How well do first-principles methods describe C9H13Ga (P-1)?

### Volume
| source | value | notes |
|---|---|---|
| measured | 9.68 Å³/atom | 100 K, diffraction |
| r²SCAN+rVV10 | 9.12 Å³/atom | calculated |